Computed values

Compound, Symmetry, Theory, Volume [Å³ per atom], expt.
monoclinic Er2Si2O7, No. 14, r2SCAN+rVV10, 12.5, volume 12.69 Å³/atom (diffraction)
monoclinic Sc6Zr2N, No. 15, r2SCAN meta-GGA, 21.7, -
orthorhombic Tm4GaS2, No. 63, r2SCAN meta-GGA, 22.6, -
orthorhombic Rb2AuI4, No. 65, r2SCAN meta-GGA, 45.9, -
hexagonal Nb4AlC2, No. 194, r2SCAN meta-GGA, 14.4, -
monoclinic Zn2Sn2Sb3As, No. 5, r2SCAN+rVV10, 29.4, -
Cs2NaTmCl6, Fm-3m, r2SCAN meta-GGA, 30.4, -
monoclinic CaMg3Si4O12, No. 5, HSE06 hybrid DFT, 10.9, -
monoclinic GeSb2O5, No. 15, HSE06 hybrid DFT, 15.3, -
trigonal BaMn2As2, No. 164, r2SCAN meta-GGA, 25.1, -
Sc3SnN, Pm-3m, r2SCAN meta-GGA, 17.6, -
CaCuSn, Imm2, r2SCAN meta-GGA, 22.1, -
orthorhombic Sc2HfO5, No. 62, r2SCAN meta-GGA, 10.4, -
monoclinic Sc2CuAl2, No. 12, r2SCAN meta-GGA, 18.6, -
tetragonal Ag2BeSnTe4, No. 82, r2SCAN+rVV10, 29.8, -
CdO, P63/mmc, HSE06 hybrid DFT, 15.3, CdO (Fm-3m): volume 12.94 Å³/atom (diffraction)
xenotime YPO4, -, r2SCAN0, 11.8, volume 11.87 Å³/atom (diffraction)
rhombohedral TaCo3, No. 166, r2SCAN meta-GGA, 11.8, volume 12.21 Å³/atom (diffraction)
orthorhombic K2AgNbS4, No. 70, r2SCAN+rVV10, 26.9, volume 27.62 Å³/atom (diffraction)
tetragonal BaCu4TiO(PO4)4, No. 90, r2SCAN+U, 12.2, "volume 12.16 Å³/atom (294 K, diffraction)"
orthorhombic SrGe6N8, No. 44, r2SCAN meta-GGA, 13.6, -
Sr7Pd5, C2/m, r2SCAN meta-GGA, 32.2, -
CaIn2Bi, P4mm, r2SCAN+rVV10, 28.1, -
tetragonal Ag2HgSiTe4, No. 121, r2SCAN+rVV10, 31.0, -
AgMg2AlSe4, I-42m, HSE06 hybrid DFT, 25.6, -
Ge4TeS3, P-1, r2SCAN+rVV10, 23.2, -
orthorhombic Mg2InSbN4, No. 31, r2SCAN meta-GGA, 13.9, -
orthorhombic Cu2NiO3, No. 59, r2SCAN+U, 9.8, -
tetragonal Fe6AlGe, No. 123, r2SCAN meta-GGA, 12.1, -
orthorhombic MnVO4, No. 63, HSE06 hybrid DFT, 11.8, -
trigonal CsK2Ho(PO4)2, No. 164, r2SCAN meta-GGA, 15.7, "volume 16.04 Å³/atom (293 K, diffraction)"
α-NaVO3, -, r2SCAN meta-GGA, 13.8, NaVO3 (Cc): volume 13.74 Å³/atom (diffraction)